cubic La₃NiO (Pm3̄m, #221) was studied in HSE06, where its lowest zone-center optical phonon frequency (negative if imaginary) equals -62.25 1/cm. Within mBEEF, Ti6HfAl (P-6m2) is found to have a D(E) averaged from about 0.2 eV below to about 0.2 eV above E_F of 0.817 states/eV per atom. As measured, InBiBa2S5 (Cmc21) has a band gap of 1.55 eV (UV-vis-NIR optical absorption). orthorhombic InBiBa₂S₅ (Cmc2₁, #36) was studied in AM05, where its theoretical E_gap equals 1.45 eV. tetragonal Pd₂Zr₃Hf (P4mm, #99) was studied in PBEsol, where its D(E) averaged from about 0.4 eV below to about 0.4 eV above E_F equals 0.706 states/eV per atom. SrCu2SiSe2Te2 (C2) (on the lattice of BaCu2SiSe2Te2) was studied in vdW-DF3-opt2, where its theoretical direct gap E_g,dir equals 0.936 eV. Within PBEsol, GaAl2P2As (P3m1) (+1% uniaxial strain along [11-20]) is found to have an atomic volume of 21.3 Å³ per atom. Within PET-OMAD-S (machine-learned potential), hexagonal Ga₂Ag₃Sr (P6/mmm, #191) is found to have a bulk modulus B of 67 GPa. orthorhombic Co₂Nb (Immm, #71) was studied in PBEsol+SOC, where its D(E) averaged from about 0.4 eV below to about 0.4 eV above E_F equals 1.354 states/eV per atom, its highest spin magnetic moment among all atomic sites equals 0.841 Bohr magnetons and its maximum absolute local orbital moment equals 0.056 Bohr magnetons. tetragonal NbFr₂OF₅ (I4mm, #107) was studied in r2SCAN, where its lowest zone-center optical phonon frequency (negative if imaginary) equals 40.52 1/cm, its mean high-frequency relative permittivity equals 2.233, its direction-averaged n(0) equals 1.494 and its double refraction (n_e − n_o) equals 0.034. tetragonal SnGe₄C (I4̄m2, #119) (P = 1 GPa) was studied in LDA, where its D(E) averaged from about 0.2 eV below to about 0.2 eV above E_F equals 0.156 states/eV per atom. rhombohedral CdRb₂Cs₂P₂ (R3̄m, #166) was studied in PET-MAD-S 1.6 (machine-learned potential), where its lowest zone-center optical phonon frequency (negative if imaginary) equals 32.08 1/cm, its lattice thermal conductivity (κ_xx + κ_yy + κ_zz)/3 at 300 K equals 0.635 W/(m K), its phonon thermal conductivity κ_ph in the plane normal to c at 300 K equals 0.689 W/(m K), its c-axis κ_lat at 300 K equals 0.527 W/(m K) and its isotropic average of the lattice thermal conductivity tensor at 300 K in the absence of isotopic disorder equals 0.636 W/(m K). gupeiite (triiron silicide) (-0.8% axial strain in the [001] direction) was studied in HISS (remark: doubtful; without LO-TO splitting), where its highest Γ-point phonon frequency equals 318 1/cm. cubic MnTaRb₂F₆ (Fm3̄m, #225) was studied in SCAN+rVV10, where its theoretical E_gap equals 0.00 eV. In the lab, GaP0.5As0.5 (alloy, F-43m) shows a smallest direct gap of 2.04 eV (polycrystal, 1e+17 carriers per cm³, 300 K, electroreflectance). CuPt-ordered Ga2PAs (R3m) was studied in TPSSh, where its theoretical direct gap E_g,dir equals 1.753 eV. rhombohedral CuIr (R3̄m, #166) was studied in PBEsol, where its lowest zone-center optical phonon frequency (negative if imaginary) equals 133.5 1/cm. Within PBEsol, orthorhombic Y₂SSe₂ (Immm, #71) is found to have a direction-averaged n(0) of 2.719. Within HSE06, HfAgZn2 (F-43m) is found to have a formation energy from the elements of -0.05 eV atom⁻¹. Within PBEsol, rhombohedral Al₇PAs₅Sb (R3m, #160) (remark: doubtful) is found to have a total (electronic + ionic) dielectric constant of 11.8. Within rev-vdW-DF2, orthorhombic VScO₂Cl₂ (Pmm2, #25) is found to have a D(E) averaged from about 0.4 eV below to about 0.4 eV above E_F of 0.427 states/eV per atom, a spin polarisation of the electronic states near the Fermi level of 99.99 % and a highest spin magnetic moment among all atomic sites of 1.857 Bohr magnetons. Within r2SCAN, CrB-type NbB (Cmcm) (+3% shear strain between [001] and [010]) is found to have a D(E) averaged from about 0.2 eV below to about 0.2 eV above E_F of 0.227 states/eV per atom, a mean Fermi velocity ⟨v_F⟩ of 6.160 10⁵ m/s, a ΔE vs. the undeformed cell of 6.446 meV/atom and a shear stress component of 5.986 GPa. Within r2SCAN, monoclinic GeTiO₄ (Cc, #9) (biaxial ε_∥ = +1%, (100) plane) is found to have a ΔE vs. the undeformed cell of -0.005 meV/atom and a mean in-plane normal stress in the tension-positive convention of 0.090 GPa. Within LDA, orthorhombic MoTaAsP (Imm2, #44) is found to have a theoretical E_gap of 0.00 eV. trigonal Sn₂NaCsSb₂ (P3̄m1, #164) was studied in PBEsol, where its theoretical E_gap equals 0.00 eV. rhombohedral GeSi₆C (R3m, #160) (P = 15 GPa) was studied in r2SCAN, where its volumetric strain equals -11.00 %. Within OFR2, Si5C (I-4m2) (+0.75% biaxial strain in the (001) plane) is found to have a D(E) averaged from about 0.2 eV below to about 0.2 eV above E_F of 0.037 states/eV per atom, a ΔE vs. the undeformed cell of 1.059 meV/atom and a mean in-plane normal stress in the tension-positive convention of 1.539 GPa. orthorhombic AlIr₂Mg₂ (Immm, #71) was studied in LDA, where its theoretical E_gap equals 0.00 eV. Within WC, orthorhombic Ag₃Pd₅ (Cmmm, #65) (+1.6% axial strain in the [010] direction) is found to have a D(E) averaged from about 0.2 eV below to about 0.2 eV above E_F of 0.831 states/eV per atom. tetragonal Pt₃Sc₂Ca (P4/mmm, #123) was studied in HSE12s, where its lowest zone-center optical phonon frequency (negative if imaginary) equals 54.27 1/cm. TlLiCd3O4 (Cm) (on the lattice of CsLiCd3O4) was studied in HSE06, where its average nearest-neighbor distance equals 2.171 Å and its average distance from the Tl site to its 6 nearest neighbors equals 2.931 Å. inverse perovskite SnCa₃O (-3% axial strain in the [111] direction) was studied in PBEsol (remark: without LO-TO splitting), where its highest Γ-point phonon frequency equals 315 1/cm. rhombohedral HfSeH₂ (R3̄m, #166) (biaxial ε_∥ = -1%, (0001) plane) was studied in MACE-MPA-0+D3(BJ) (machine-learned potential) (remark: without LO-TO splitting), where its highest Γ-point phonon frequency equals 1357 1/cm. tetragonal copper aluminum diselenide (P4₂/m, #84) (biaxial ε_∥ = +2.25%, (001) plane) was studied in r2SCAN, where its ΔE vs. the undeformed cell equals 1.916 meV/atom and its mean in-plane normal stress in the tension-positive convention equals 0.469 GPa.